Simulation summary

At the r²SCAN+rVV10 level, AuF₂ (gold difluoride) (space group Immm, orthorhombic) (remark: without LO-TO splitting) shows a maximum zone-center phonon frequency (no LO-TO splitting) of 392 cm⁻¹.

At the r2SCAN level, YMoN3 (space group Cmcm) (remark: without LO-TO splitting) shows a maximum zone-center phonon frequency (no LO-TO splitting) of 940 cm⁻¹.

According to r²SCAN+rVV10, Ba2SrBi2 (space group P-3m1) (remark: without LO-TO splitting) has a maximum zone-center phonon frequency (no LO-TO splitting) of 104 cm⁻¹.

At the r²SCAN+U level, Mn₃OF₅ (space group C2/m, monoclinic) (remark: without LO-TO splitting) shows a maximum zone-center phonon frequency (no LO-TO splitting) of 625 cm⁻¹.

According to r2SCAN, TaZr₅Si₄ (space group P4/m, tetragonal) (remark: without LO-TO splitting) has a maximum zone-center phonon frequency (no LO-TO splitting) of 419 cm⁻¹.

At the r2SCAN level, CsCaN₃O₆ (space group R3, rhombohedral) (remark: without LO-TO splitting) shows a maximum zone-center phonon frequency (no LO-TO splitting) of 1380 cm⁻¹.

At the r2SCAN level, CsGaSe₂O₆ (space group C2/m, monoclinic) (remark: without LO-TO splitting) shows a maximum zone-center phonon frequency (no LO-TO splitting) of 855 cm⁻¹.

According to r²SCAN+rVV10, InSiSe₃ (space group P3̄1m, trigonal) (remark: without LO-TO splitting) has a maximum zone-center phonon frequency (no LO-TO splitting) of 544 cm⁻¹.

According to r2SCAN, Ba2CuIrO6 (space group I4/m) (remark: without LO-TO splitting) has a maximum zone-center phonon frequency (no LO-TO splitting) of 710 cm⁻¹.

According to r2SCAN, LaAsS (space group Pnma, orthorhombic) (remark: without LO-TO splitting) has a maximum zone-center phonon frequency (no LO-TO splitting) of 262 cm⁻¹.

At the r²SCAN+U level, VO₂ (vanadium dioxide) (space group P1̄, triclinic) (remark: without LO-TO splitting) shows a maximum zone-center phonon frequency (no LO-TO splitting) of 879 cm⁻¹. Experiment gives VO2 (low-temperature phase, P21/c) a highest zone-centre phonon of 710 cm⁻¹ (infrared-active, E perpendicular to a_m, infrared spectroscopy).

At the r2SCAN level, PdSrAsO₆ (space group P312, trigonal) (remark: without LO-TO splitting) shows a maximum zone-center phonon frequency (no LO-TO splitting) of 687 cm⁻¹.

At the r²SCAN+rVV10 level, GaInMgSe₄ (space group I4̄, tetragonal) (remark: without LO-TO splitting) shows a maximum zone-center phonon frequency (no LO-TO splitting) of 290 cm⁻¹.

According to r²SCAN+U, AgNiF6 (space group P21/c) (remark: without LO-TO splitting) has a maximum zone-center phonon frequency (no LO-TO splitting) of 551 cm⁻¹.

At the r2SCAN level, KNOF₂ (space group Pnma, orthorhombic) (remark: without LO-TO splitting) shows a maximum zone-center phonon frequency (no LO-TO splitting) of 2061 cm⁻¹.

At the r²SCAN+U level, RuNi₂AgO₆ (space group R3, rhombohedral) (remark: without LO-TO splitting) shows a maximum zone-center phonon frequency (no LO-TO splitting) of 605 cm⁻¹.

At the r2SCAN level, Rh₃La₄ (space group I4̄3d, cubic) (remark: without LO-TO splitting) shows a maximum zone-center phonon frequency (no LO-TO splitting) of 138 cm⁻¹.

According to r2SCAN, VCr₄CuSe₈ (space group F4̄3m, cubic) (remark: without LO-TO splitting) has a maximum zone-center phonon frequency (no LO-TO splitting) of 285 cm⁻¹.

At the r2SCAN level, open-framework Si (Si24) (space group Cmcm) (remark: without LO-TO splitting) shows a maximum zone-center phonon frequency (no LO-TO splitting) of 536 cm⁻¹. Measurements on Si (diamond cubic, Fd-3m) find a highest zone-centre phonon of 520 cm⁻¹ (single crystal, micro-Raman).

According to r²SCAN+U, CaMn2SnO6 (space group R3) (remark: without LO-TO splitting) has a maximum zone-center phonon frequency (no LO-TO splitting) of 607 cm⁻¹.

At the r2SCAN level, Sr₂CuH₂Se₄O₁₂ (space group P1̄, triclinic) (remark: without LO-TO splitting) shows a maximum zone-center phonon frequency (no LO-TO splitting) of 3391 cm⁻¹.

According to r2SCAN, SrBi₂Nb₂O₉ (strontium bismuth niobate) (space group Cmc2₁, orthorhombic) (remark: without LO-TO splitting) has a maximum zone-center phonon frequency (no LO-TO splitting) of 885 cm⁻¹.

At the r2SCAN level, LaSc(BO3)2 (space group R-3) (remark: without LO-TO splitting) shows a maximum zone-center phonon frequency (no LO-TO splitting) of 1242 cm⁻¹.

At the r2SCAN level, LiUN2 (space group I41/amd) (remark: without LO-TO splitting) shows a maximum zone-center phonon frequency (no LO-TO splitting) of 512 cm⁻¹.

According to r2SCAN, SrPt2 (space group Fd-3m) (remark: without LO-TO splitting) has a maximum zone-center phonon frequency (no LO-TO splitting) of 190 cm⁻¹.

According to r2SCAN, Cu₃PO₄ (copper(I) phosphate) (space group P4̄3m, cubic) (remark: has imaginary modes; without LO-TO splitting) has a maximum zone-center phonon frequency (no LO-TO splitting) of 970 cm⁻¹.

At the r2SCAN level, ZnCu₃F₇ (space group R3m, rhombohedral) (remark: has imaginary modes; without LO-TO splitting) shows a maximum zone-center phonon frequency (no LO-TO splitting) of 571 cm⁻¹.

According to r2SCAN, PtP2 (space group Pnnm) (remark: without LO-TO splitting) has a maximum zone-center phonon frequency (no LO-TO splitting) of 502 cm⁻¹.

According to r2SCAN, M-Ta₃LiO₈ (remark: without LO-TO splitting) has a maximum zone-center phonon frequency (no LO-TO splitting) of 913 cm⁻¹.

At the r²SCAN+U level, NiBaF₅ (space group P2₁2₁2₁, orthorhombic) (remark: without LO-TO splitting) shows a maximum zone-center phonon frequency (no LO-TO splitting) of 637 cm⁻¹.

At the r²SCAN+rVV10 level, Tl₃TaSe₄ (thallium tantalum selenide) (space group I4̄3m, cubic) (remark: without LO-TO splitting) shows a maximum zone-center phonon frequency (no LO-TO splitting) of 275 cm⁻¹.

According to r²SCAN+rVV10, SrAl2Cl8 (space group I41/acd) (remark: has imaginary modes; without LO-TO splitting) has a maximum zone-center phonon frequency (no LO-TO splitting) of 548 cm⁻¹.